r2SCAN meta-GGA predicts that HfNi₂O₄ [I4₁/a] has a magnetization M of 0.00 μB per atom.
rev-vdW-DF2 gives dizirconium carbide [P3̄m1] a formation energy of -0.65 eV/atom.
r²SCAN+U+rVV10 predicts that titanium oxybromide [Pmmn] has a magnetization M of 0.00 μB per atom.
r2SCAN meta-GGA predicts that Na2ThF6 [Immm] has a volume of 14.3 Å³/atom.
r2SCAN meta-GGA predicts that MgPdPtCu [I4/mmm] has a G-modulus of 52 GPa and a Young's modulus of elasticity of 140 GPa.
HSE06 hybrid DFT predicts that AgLuS₂ [R3̄m] has a calculated smallest direct band-gap energy Eg,dir of 3.44 eV.
r²SCAN+U predicts that MnO [Pmmn] has a formation energy of -1.97 eV/atom. In the lab, MnO (Fm-3m) shows a formation enthalpy of -385.2 kJ/mol, or -1.996 eV/atom (powder, tabulated thermochemical value).
r2SCAN meta-GGA gives GaInCs₂Br₆ [Fm3̄m] a calculated smallest direct band-gap energy Eg,dir of 1.36 eV.
r2SCAN meta-GGA gives Th2Os2In [P4/mbm] a volume of 23.3 Å³/atom.
HSE06 hybrid DFT predicts that GeICl [P3m1] has a calculated bandgap of 3.14 eV.
r2SCAN meta-GGA gives Tl2CN2 [C2/m] a magnetization M of 0.00 μB per atom.
HSE06 hybrid DFT predicts that Nb₂Hf₄O₁₃ [Ima2] has a calculated bandgap of 3.63 eV.
r2SCAN meta-GGA gives Ti2H5 [P4/mmm] a formation energy of -0.37 eV/atom.
r²SCAN0 predicts that Be2SiO4 [R-3] has a magnetization M of 0.00 μB per atom.
r²SCAN+U gives CoCu₂O₃ [Pmmn] a largest local moment of 2.56 μB, a magnetisation μ0M of 0.00 T and a lowest energy among non-FM spin configurations, referenced to FM of -88 meV per magnetic atom.
DFT (PBE) gives NaAu3Ga2 [P6/mmm] a ρ of 10.17 g/cm³, a formation energy ΔEcp relative to the most competing phases of 34 meV atom⁻¹, an energy of cohesion of 2.85 eV/atom and a N(EF) of 0.28 per eV per atom.
HSE06 hybrid DFT predicts that ZnLuON [P4/nmm] has a formation energy of -1.50 eV/atom.
r²SCANh predicts that CuCoO₅P [C2/c] has a largest local moment of 2.85 μB and a magnetisation μ0M of 0.00 T.
r2SCAN meta-GGA predicts that CuLaO₃ [Im3̄] has a formation energy of -2.25 eV/atom.
r2SCAN meta-GGA gives SnAuLa [P6₃mc] a ρ of 8.63 g/cm³, an energy of cohesion of 4.33 eV/atom and a N(EF) of 0.51 per eV per atom.
r2SCAN meta-GGA gives WMnP2 [P63/mmc] a formation energy of -0.52 eV/atom.
DFT (PBE) gives Th2IrTe [P63/mmc] a magnetization M of 0.00 μB per atom.
r2SCAN meta-GGA gives Ni₃CuO₄ [Cmmm] a calculated smallest direct band-gap energy Eg,dir of 0.62 eV.
rev-vdW-DF2 predicts that α-zirconium nitride iodide has a ρ of 5.29 g/cm³ and a formation energy ΔEcp relative to the most competing phases of -116 meV atom⁻¹. Measurements on it find a density of 5.31 g/cm³ (FeOCl type, X-ray density, X-ray powder diffraction).
DFT (PBE) gives BeCrB [P6̄2m] a G-modulus of 169 GPa and a Young's modulus of elasticity of 413 GPa.
r2SCAN meta-GGA gives PtNiLi₄Sb₂ [I4̄2d] a formation energy of -0.61 eV/atom.
r²SCANh gives Ga₂Zn₂BaN₄ [Cm] a magnetization M of 0.00 μB per atom.
r2SCAN meta-GGA gives RhNbB [P6̄2m] a volume of 12.3 Å³/atom.
r²SCAN linear response, Monte Carlo predicts that PdCoK₂F₆ [P1̄] has a linear-response Néel temperature TN of 20 K.
r2SCAN meta-GGA predicts that HfVSi [I4/mmm] has a formation energy of -0.76 eV/atom.
r2SCAN meta-GGA predicts that MnLi₄O₃ [R3̄m] has a formation energy of -1.95 eV/atom.
DFT (PBE) predicts that Be₂Ir₂Ac [Fddd] has a magnetization M of 0.00 μB per atom.